Computed values

DFT-r2SCAN run on Pd4Ti4Zr3Hf (space group I4mm) finished: volume = 17.9 Å³/atom
PET-OMat-S (machine-learned potential) run on UAl3 (space group Pm-3m) (remark: not the ground state) finished: volume = 19.4 Å³/atom [expt.: volume 19.23 Å³/atom (diffraction)]
DFT-PBEsol run on AlIn3P2As2 (space group Fmm2) finished: volume = 25.3 Å³/atom
DFT-PBEsol run on Zn2Cu4SiGeSe8 (space group Amm2) finished: volume = 21.1 Å³/atom
DFT-HSE06 run on RuTiBa2O6 (space group Fm-3m) finished: volume = 12.6 Å³/atom
MACE-MPA-0 (machine-learned potential) run on YMoAs3 (space group P21/m) finished: volume = 30.3 Å³/atom
DFT-PBEsol run on Ag5Pt3 (space group P4/mmm) finished: volume = 15.9 Å³/atom
r2SCAN+SOC run on Zr2AuZn (space group P4/mmm) finished: volume = 18.9 Å³/atom
DFT-r2SCAN run on Ba2InGaO5 (space group Cm) finished: volume = 16.2 Å³/atom
DFT-PBEsol run on Al6In3B2C (space group C2/m) finished: volume = 17.2 Å³/atom
r2SCAN+rVV10 run on Sn4Ge4Se3STe4 (space group Cm) finished: volume = 27.5 Å³/atom
DFT-PBEsol run on Ge2SnN4 (space group R3m) finished: volume = 11.1 Å³/atom
DFT-PBEsol run on orthorhombic LaInO3 (space group Pnma) finished: volume = 13.9 Å³/atom [expt.: volume 13.97 Å³/atom (295 K, diffraction)]
DFT-HSE06 run on Au2AgK3As2 (space group C2/m) finished: volume = 28.4 Å³/atom
Stillinger-Weber (force field) run on Zn4Cd2S2TeSe3 (space group C2) finished: volume = 23.0 Å³/atom
DFT-HSE06 run on Bi2CuK3Cs2 (space group R3m) finished: volume = 41.5 Å³/atom
Stillinger-Weber (force field) run on 4H-ZnS finished: volume = 19.7 Å³/atom [expt.: volume 19.81 Å³/atom (4-layer polytype, diffraction)]
DFT-PBEsol run on ScTa8 (space group I4/mmm) finished: volume = 18.1 Å³/atom
PET-MAD-S 1.6 (machine-learned potential) run on Al2ScCa2Se6 (space group C2) finished: volume = 23.7 Å³/atom
MACE-MPA-0 (machine-learned potential) run on AlNbTi (space group P63/mmc) finished: volume = 16.8 Å³/atom
DFT-HSE06 run on GaIn2P2As (space group Cm) finished: volume = 24.7 Å³/atom
DFT-PBEsol run on InCu2Sc2 (space group P4/mbm) finished: volume = 17.4 Å³/atom
MACE-MPA-0 (machine-learned potential) run on Bi4Ca4O8ICl3 (space group Cm) finished: volume = 21.0 Å³/atom
PBEsol+D3 run on Ca4H7F (space group P-43m) finished: volume = 12.7 Å³/atom
DFT-r2SCAN run on RuHf2Si2 (space group P4/mbm) finished: volume = 16.2 Å³/atom
DFT-PBEsol run on Al4Ag3Cu3Co4 (space group P-1) finished: volume = 12.8 Å³/atom
DFT-PBEsol run on ZnMgCo4Sc2 (space group Amm2) finished: volume = 13.2 Å³/atom
DFT-PBEsol run on GaZnHf4 (space group P4/mcc) finished: volume = 19.0 Å³/atom
r2SCAN+D3(BJ)-ATM run on ThNa2K2O4 (space group C2/m) finished: volume = 18.3 Å³/atom
DFT-PBEsol run on PtZrGe (space group P63mc) finished: volume = 17.5 Å³/atom [expt.: PtZrGe (Pnma): volume 16.91 Å³/atom (295 K, diffraction)]
vdW-DF2 run on Y2SiS (space group I41/amd) finished: volume = 24.6 Å³/atom
MACE-MPA-0 (machine-learned potential) run on Ti2Nb2CN3 (space group P4/mmm) finished: volume = 10.4 Å³/atom